DFT results

r2SCAN+D3(BJ)-ATM predicts that tetragonal Mo5W4Al in P4/mmm (in the Ta5W4Al lattice) has a calculated band gap of 0.0 eV. HSE12s predicts that orthorhombic Cu2ZnSnS4 in Pmc2_1 (remark: doubtful: it includes the strain energy of another functional's geometry) has an energy relative to the Pmn21 order of 53.17 meV/atom. HSE06+D3 gives monoclinic C4O2Se4 in P2_1/c an electron effective mass of 2.38 m_e. r²SCAN predicts that ZrRuFeSn in F-43m (on the lattice of ZrRuFeGe) has a magnetic moment of 0.0 μB/atom. HSE06 predicts that tetragonal CaAuCd3 in I4mm has a calculated band gap of 0.0 eV. r²SCAN gives cubic Cr3Si in Fm-3m (remark: doubtful) a density of 6.336 g/cm³, a mean distance to the nearest neighbour of 2.502 Å, a lattice constant a of 5.779 Å and a mean distance from the Cr site to its 8 nearest neighbours of 2.502 Å. In experiments on Cr3Si (A15, Pm-3n), the density is 6.52 g/cm³ (pycnometric). HSE06 gives Sn2Hg2ZnSe5 in I-4m2 a calculated band gap of 0.9 eV. r²SCAN gives cubic CuNb in Pm-3m a density of states within about 0.2 eV of the Fermi level of 0.577 states/eV per atom and a mean Fermi velocity of 4.037 10⁵ m/s. r2SCAN+D3(BJ) predicts that monoclinic Na6H4ClF in C2/m has a volume of 15 Å³/atom. rVV10 gives C26H16 in P-1 (at 0.5 GPa) (remark: without LO-TO splitting) a highest zone-center phonon of 3114 cm-1. HSE06 predicts that φ-AgIn2 (uniaxial [001] strain of +0.75%) has a calculated band gap of 0.0 eV. In the lab, unstrained AgIn2 (C16, I4/mcm) shows a band gap of 0 eV (a metal, no gap). PBEsol predicts that cubic ordered Cs0.75Rb0.25Br in Im-3m has a volume of 37 Å³/atom. PBEsol+DMFT gives ZrCrRh2 in Pmmm a calculated band gap of 0.0 eV. PBEsol gives monoclinic UCd2O5 in C2/c (+3% (001) biaxial strain, out-of-plane dimension fixed) (remark: without LO-TO splitting) a highest zone-center phonon of 665 cm-1. BLYP predicts that orthorhombic HfPd6Al in Amm2 (remark: doubtful: it includes the strain energy of another functional's geometry) has an energy relative to the P4/mmm order of 8.990 meV/atom. LDA predicts that trigonal MoSn3Te8 in P3m1 has a spin polarisation near the Fermi level of 4.85 %. N12 gives rhombohedral InCuSe in R-3m a volume of 24 Å³/atom. In experiments on InCuSe (F-43m), the volume is 16.16 Å³/atom (diffraction). PET-OMAD-S (machine-learned potential) predicts that LiSnNO in Pmmn has a shear modulus (Hill average) of 69.74 GPa, a Young's modulus (Hill average) of 171.2 GPa, a Poisson's ratio (Hill average) of 0.228, a longitudinal speed of sound in a polycrystal of 5.711 km/s, a transverse speed of sound in a polycrystal of 3.391 km/s and an elastic Debye temperature of 508.1 K. HSE06 predicts that cubic TiAg in Pm-3m has a density of states within about 0.2 eV of the Fermi level of 0.530 states/eV per atom, a spin polarisation near the Fermi level of 1.20 % and a largest spin moment on one atom of 1.063 μB. HSE12s gives rhombohedral MgHg2Zn2Te5 in R3m (R3m-type order, 43% pairs of dissimilar atoms) a calculated band gap of 1.1 eV. PET-OMat-S (machine-learned potential) gives tetragonal Ca3Hf2S7 in I4/mmm a formation energy of -1.6 eV/atom. r²SCAN gives tetragonal Zr3MoC4 in I4/mmm a density of states within about 0.2 eV of the Fermi level of 0.349 states/eV per atom, a shear modulus (Hill average) of 183.3 GPa, a Young's modulus (Hill average) of 443.6 GPa, an elastic constant C11 of 532.8 GPa, an elastic constant C12 of 119.2 GPa and an elastic constant C13 of 116.3 GPa. WC predicts that TiRu6Si5 in Cmmm (remark: doubtful: it includes the strain energy of another functional's geometry) has a formation energy of -0.8 eV/atom. PBEsol gives orthorhombic PtIrCu2Al2 in Fmm2 a formation energy of -0.1 eV/atom.